{"compound": "fluorite-type LaH2", "system": "uniaxially strained by +0.75% along [001]", "method": "DFT-PBEsol", "softest optical mode frequency at q = 0 (negative if unstable) [cm⁻¹]": 835.7}
{"compound": "MoTi4W3Si8", "space_group": "Pm, No. 6", "system": "-0.8% equibiaxial strain in (010)", "method": "SevenNet-l3i5 (machine-learned potential)", "energy difference ΔE with respect to the unstrained lattice [meV atom⁻¹]": 1.515, "mean in-plane stress (negative in compression) [GPa]": -2.148}
{"compound": "HfTiSr2O6", "space_group": "I4/m, No. 87", "method": "DFT (r2SCAN)", "remark": "doubtful: it includes the strain energy of another functional's geometry", "enthalpy of formation [eV/atom]": -3.6}
{"compound": "anatase-type SnO2", "system": "-4.5% biaxial (100) strain at constant perpendicular cell length", "method": "DFT-PBEsol", "remark": "doubtful", "hole effective mass mh* harmonically averaged over directions [m_e]": 2.365}
{"compound": "ZnMg2O3", "space_group": "P-3m1, No. 164", "system": "uniaxially strained by -2.4% along [0001]", "method": "DFT (r2SCAN)", "energy difference ΔE with respect to the unstrained lattice [meV atom⁻¹]": 5.366, "uniaxial stress σ (positive in tension) [GPa]": -7.543}
{"compound": "Mn3IrN", "space_group": "P-4m2", "method": "SevenNet-l3i5 (machine-learned potential)", "remark": "doubtful", "volume per atom [Å³ per atom]": 12, "experiment": "Mn3IrN (Pm-3m): volume 11.98 Å³/atom (diffraction)"}
{"compound": "Mo2WTa2", "space_group": "Fmmm, No. 69", "system": "+3% biaxial (001) strain at constant perpendicular cell length", "method": "DFT-PBEsol", "average nearest-neighbor distance ⟨dNN⟩ [Å]": 2.739, "minimum distance from W to its nearest neighbors [Å]": 2.709, "maximum distance from W to its first-shell neighbors [Å]": 2.864}
{"compound": "HfSi3O8", "space_group": "C222, No. 21", "method": "DFT (r2SCAN)", "volumetric mass density [g/cm3]": 5.498, "average nearest-neighbor distance ⟨dNN⟩ [Å]": 1.798, "a [Å]": 5.101, "b-axis lattice constant [Å]": 9.012, "unit-cell edge length c [Å]": 5.134, "average of the 6 shortest interatomic distances from the Si site [Å]": 1.810}
{"compound": "Sn2ZnO3", "space_group": "Cmm2", "method": "PBE+D3(BJ)", "computed smallest direct gap [eV]": 1.329}
{"compound": "NiMnFe", "space_group": "I4mm, No. 107", "method": "DFT-PBE", "remark": "not the ground state", "volumetric mass density [g/cm3]": 8.469, "average nearest-neighbor distance ⟨dNN⟩ [Å]": 2.441, "a [Å]": 2.441, "unit-cell edge length c [Å]": 11.15, "average of the 14 shortest interatomic distances from the Mn site [Å]": 2.640}
{"compound": "AlScY2O6", "space_group": "I4/m, No. 87", "method": "DFT-PBEsol", "volumetric mass density [g/cm3]": 5.195, "average nearest-neighbor distance ⟨dNN⟩ [Å]": 1.977, "a [Å]": 5.379, "unit-cell edge length c [Å]": 7.640, "average of the 4 shortest interatomic distances from the Y site [Å]": 2.331}
{"compound": "Al4N3P", "space_group": "P-6m2, No. 187", "method": "hybrid DFT (HSE06)", "computed smallest direct gap [eV]": 1.187}